* Sr2CdI6 (space group C2/m): vdW-DF3-opt1 me* 0.36 mₑ
* orthorhombic SrCdAl4 (space group Cmmm): HISS volume per atom 22.4 Å³/atom
* WReS4 (space group P-6m2): TASK DOS near EF (about ±0.2 eV) 0.553 states/eV per atom
* Al3InSe4 (space group Pm-3m): LDA computed energy gap 0.00 eV
* tetragonal PdPtB2 (space group I-4m2), at a pressure of 4.5 GPa: HSE06 DOS near EF (about ±0.2 eV) 0.114 states/eV per atom
* cubic Ba2HgGe (space group Fm-3m): r2SCAN formation enthalpy -0.64 eV atom⁻¹
* BaSrBi2S5 (space group Cm): HSE06 computed energy gap 2.04 eV
* monoclinic ordered Si0.5Ge0.5O2 (space group C2/c): r2SCAN max. Γ phonon freq. (computed cell) 1137 cm^-1, ΔH_mix relative to SiO2 (C2/c) and GeO2 (C2/c) 12.54 meV/atom
* cubic Ba2AlVO6 (space group Fm-3m): N12 (remark: without LO-TO splitting) top zone-centre optical mode 708 cm^-1
* chalcopyrite ZnGeSb2: PBEsol bulk modulus K 52 GPa
* rhombohedral Au2InPdSb2 (space group R3m): OFR2 volume per atom 22.7 Å³/atom
* cubic Li3Tl (space group Fm-3m), -0.5% isotropic strain within the (111) plane: r2SCAN volume per atom 18.2 Å³/atom; vs lab value: unstrained Li3Tl (Fm-3m): volume 18.55 Å³/atom (diffraction)
* tetragonal CdPbS2 (space group P4/mmm): vdW-DF-cx formation enthalpy -0.57 eV atom⁻¹
* MnP-type WP: r2SCAN+SOC DOS near EF (about ±0.2 eV) 0.374 states/eV per atom
* tetragonal TiNbAl2 (space group P4/mmm): LDA DOS near EF (about ±0.2 eV) 0.639 states/eV per atom, mean carrier speed at the Fermi energy 4.359 10⁵ m/s
* orthorhombic InAlPAs (space group Pmm2): LAK formation enthalpy -0.54 eV atom⁻¹
* MgIn2Se4 (space group P-42m): PET-OMAD-S (machine-learned potential) volume per atom 27.8 Å³/atom
* rhombohedral Cs3AuSeS (space group R3c): r2SCAN formation enthalpy -1.15 eV atom⁻¹
* trigonal Rb2AgRhH6 (space group P-3m1), -3% isotropic strain within the (0001) plane: r2SCAN static k value 7.8
* tetragonal In6P5As (space group P-4m2): PET-OMAD-S (machine-learned potential) lowest Γ-point phonon frequency excluding acoustic modes (imaginary reported as negative) 43.80 cm^-1, direction-averaged lattice contribution to the thermal conductivity at room temperature 30.46 W/mK, κL perpendicular to c at room temperature 33.92 W/mK, c-axis κ_lat at room temperature 23.54 W/mK, orientation-averaged phonon thermal conductivity at room temperature for isotopically pure material 30.58 W/mK
* HfTi3C2N2 (space group Pmmm): HSE06 DOS near EF (about ±0.2 eV) 0.212 states/eV per atom
* rhombohedral Na2CaGeCl6 (space group R3): PBEsol static k value 11.8
* trigonal BaAlSnH (space group P3m1): HSE06 computed Eg^dir 1.657 eV, hole conductivity effective mass (directional harmonic mean) 0.217 mₑ
* orthorhombic Ga5N4P (space group Imm2): PET-OMAD-S (machine-learned potential) (remark: without LO-TO splitting) top zone-centre optical mode 632 cm^-1
* RbSnP (space group R3m): PBEsol elastic constant C13 15.24 GPa, elastic constant C33 49.49 GPa, elastic constant C44 16.37 GPa, ν_VRH 0.245, vL (polycrystal) 3.590 km s⁻¹, vt (polycrystal) 2.086 km s⁻¹
* alpha-SrSiO3, +1.2% isotropic strain within the (001) plane: PBEsol static k value 8.0; vs lab value: unstrained SrSiO3 (C2/c): static permittivity 7 (approximate value)
* orthorhombic ScGaAlN3 (space group Imm2): LAK (remark: doubtful: it includes the strain energy of another functional's geometry) formation enthalpy -1.12 eV atom⁻¹
* monoclinic CuCdGaS3 (space group Cm): PBEsol Debye characteristic temperature from elastic data 296.9 K
* MgMoPd6 (space group P4/mmm): PBEsol DOS near EF (about ±0.2 eV) 0.509 states/eV per atom, Voigt–Reuss–Hill shear modulus 88.74 GPa, E_VRH 229.8 GPa, elastic constant C11 273.7 GPa, elastic constant C12 151.9 GPa, elastic constant C13 143.3 GPa
* orthorhombic MgZnGeO4 (space group Imma): r2SCAN max. Γ phonon freq. (computed cell) 763.7 cm^-1, ΔH_mix relative to Mg2GeO4 (Fd-3m) and Zn2GeO4 (Fd-3m) -3.430 meV/atom
* In5PN2Sb2 (space group C2/m): vdW-DF-cx DOS near EF (about ±0.2 eV) 0.300 states/eV per atom
* trigonal Cd3SnS2Te2 (space group P3m1), at a pressure of 6 GPa: r2SCAN+SOC volume per atom 28.2 Å³/atom